MnFe [P4/mmm], -3% biaxial strain in the (100) plane by MEAM (force field) -> volume 11.8 Å3/atom
CV₂ [P3̄m1, no. 164], under biaxial strain of +1.5% in the (0001) plane by r2SCAN meta-GGA -> volume 11.0 Å3/atom [expt.: unstrained CV2 (Pbcn): volume 10.99 Å³/atom (diffraction)]
MgCuO₂ [Pmn2₁, no. 31] by SevenNet-0 (machine-learned potential) -> E_form -1.52 eV/atom
RhCu₂Al₆ [C2/m, no. 12], pressure: 15 GPa by DFT (PBEsol) -> volume 14.7 Å3/atom